{"compound": "Zr15N16", "space_group": "P-1", "method": "r2SCAN+rVV10", "net magnetic moment μ [μB/atom]": 0.00}
{"compound": "LiY(CO3)2", "space_group": "I-42d", "method": "DFT-r2SCAN", "shear modulus of elasticity [GPa]": 49, "elastic modulus [GPa]": 130}
{"compound": "Mg4CdSe5", "space_group": "P3m1", "method": "an optimally tuned hybrid with spin-orbit coupling", "calculated band gap [eV]": 3.35}
{"compound": "Li2ZrTeO6", "space_group": "R3", "method": "DFT-HSE06", "net magnetic moment μ [μB/atom]": 0.00}
{"compound": "Rb8Ta6O19", "space_group": "R-3", "method": "DFT-r2SCAN", "ΔHf [eV atom⁻¹]": -2.72}
{"compound": "Sr3Sb2Te2S4", "space_group": "R-3m", "method": "DFT-r2SCAN", "mass density [g/cm³]": 4.57, "energy relative to competing phases [meV atom⁻¹]": 37, "E_coh [eV atom⁻¹]": 3.84}
{"compound": "NiSi64", "space_group": "R-3m", "system": "Ag interstitial", "method": "a hydrogen-like model (on r2SCAN's band mass)", "remark": "a hydrogen-like estimate", "position of the defect's donor level below E_CBM [eV]": 0.05, "depth of the defect's deepest level from the nearer band edge [eV]": 0.05}
{"compound": "HfTa2C", "space_group": "Cmmm", "method": "r2SCAN+rVV10", "ΔHf [eV atom⁻¹]": -0.50}
{"compound": "CaSc2O4", "space_group": "Fd-3m", "method": "DFT-HSE06", "calculated band gap [eV]": 5.58}
{"compound": "Mg3NiRh2", "space_group": "Cmmm", "system": "(131)-oriented surface, NM calculation", "method": "DFT-r2SCAN", "workfunction [eV]": 4.20}
{"compound": "Ca7CdIn16O32", "space_group": "P-43m", "method": "r2SCANh", "ΔHf [eV atom⁻¹]": -2.18}
{"compound": "Cs2FeO4", "space_group": "Pnma", "method": "DFT-r2SCAN", "mass density [g/cm³]": 4.36, "energy relative to competing phases [meV atom⁻¹]": -151, "E_coh [eV atom⁻¹]": 4.07}
{"compound": "BaB2O4", "space_group": "Pbcn", "method": "DFT-r2SCAN", "mass density [g/cm³]": 3.75, "energy relative to competing phases [meV atom⁻¹]": 11, "E_coh [eV atom⁻¹]": 6.54, "experiment": "BaB2O4 (β, R3c): density = 3.85 g/cm³ (calculated from X-ray cell, X-ray diffraction)"}
{"compound": "V4C3", "space_group": "Cmmm", "system": "Cl interstitial", "method": "DFT-r2SCAN", "interstitial chlorine binding energy [eV]": -2.22, "relaxation volume Ω_rel of an interstitial chlorine atom [Å³]": 14.8, "M_tot(host cell + one Cl atom) − M_tot(host cell) [μ_B]": 0.00}
{"compound": "half-Heusler DyPtBi", "system": "Li interstitial", "method": "DFT-r2SCAN", "remark": "4f moments left out", "interstitial lithium binding energy [eV]": -0.36, "insertion voltage V_ins (one Li atom added) [V]": -0.36, "relaxation volume Ω_rel of an interstitial lithium atom [Å³]": 7.5, "M_tot(host cell + one Li atom) − M_tot(host cell) [μ_B]": 0.00}
{"compound": "GdBi3", "space_group": "P63/mmc", "method": "r2SCAN+rVV10", "net magnetic moment μ [μB/atom]": 0.00}
{"compound": "CuHg2AlS4", "space_group": "I-4", "method": "DFT-r2SCAN", "mass density [g/cm³]": 5.90, "energy relative to competing phases [meV atom⁻¹]": 16, "E_coh [eV atom⁻¹]": 3.12}
{"compound": "La5CuAg4", "space_group": "P4/mmm", "system": "(215)-oriented surface", "method": "DFT-r2SCAN", "workfunction [eV]": 2.85}
{"compound": "Y6CrGe2S14", "space_group": "P1", "method": "DFT-HSE06", "calculated band gap [eV]": 1.70}
{"compound": "magnesium chromite", "space_group": "Fd-3m", "method": "DFT-r2SCAN", "calculated band gap [eV]": 2.81, "experiment": "MgCr2O4 (Fd-3m): band gap = 3.47 eV (nanostructure, UV-vis absorbance)"}
{"compound": "Y4AgS2", "space_group": "Cmcm", "system": "neutral S monovacancy", "method": "DFT-r2SCAN", "net moment change per monovacancy (ΔM_vac) [μ_B]": 0.00}
{"compound": "Sc16Ge15RuO56", "space_group": "R-3m", "method": "DFT-r2SCAN", "V/N [A^3/atom]": 10.1}
{"compound": "Ca2Mn3O8", "space_group": "C2/m", "method": "r2SCAN+U", "surface oxygen vacancy formation energy [eV]": 1.68}
{"compound": "A-site-ordered perovskite CaPd3V4O12", "system": "(211)-oriented surface", "method": "DFT-r2SCAN", "surface energy [J m-2]": 0.84}